When wurtzite MnO (space group P63mc, no. 186) is calculated with r2SCAN+U, Reuss's bound at 300 K, the K_R (300 K, r2SCAN+U) is 114 GPa. In the lab, MnO (Fm-3m) shows a bulk modulus of 162 GPa (powder, static compression to 60 GPa).